Formula	Space group	Case	Theory	V/N [Å3/atom]	experiment
NbTaCSi	P4/mmm	-	GGA-PBE	14.2	-
vanadium pentoxide (V2O5)	Pmm2	-	GGA-PBEsol	10.4	V2O5 (Pmmn): volume = 12.91 Å³/atom (diffraction)
Cd4AlVO8	P2/m	-	RPBE	12.4	-
Ta5Al2C3	R-3m	+1% biaxial strain in the (0001) plane	MACE-MPA-0 (machine-learned potential)	13.8	-
ZrWO5	I4mm	-	GGA-PBEsol	19.3	-
PbSi2C3	P3m1	-	LAK	13.1	-
1:2 ordered perovskite barium magnesium niobate	-	uniaxial strain ε = -1.2% along [0001]	GGA-PBEsol	13.4	unstrained Ba3MgNb2O9 (P-3m1): volume = 13.64 Å³/atom (diffraction)
SnSi4C5	R3m	+1% biaxial strain in the (0001) plane	GGA-PBE	11.8	-